- MgTiAuCu (#216): EAM (force field) (remark: without LO-TO splitting) highest zone-center phonon 304 cm⁻¹
- SrCaAuAg (#38): PBEsol (remark: without LO-TO splitting) highest zone-center phonon 157 cm⁻¹
- Sr₂InTaO₆ (#225): HSE06 (remark: without LO-TO splitting) highest zone-center phonon 887 cm⁻¹
- TiO₂ (#33): PET-MAD-S 1.6 (machine-learned potential) (remark: without LO-TO splitting) highest zone-center phonon 934 cm⁻¹; vs observed: TiO2 (rutile, P42/mnm): highest zone-centre phonon = 826 cm⁻¹ (Raman)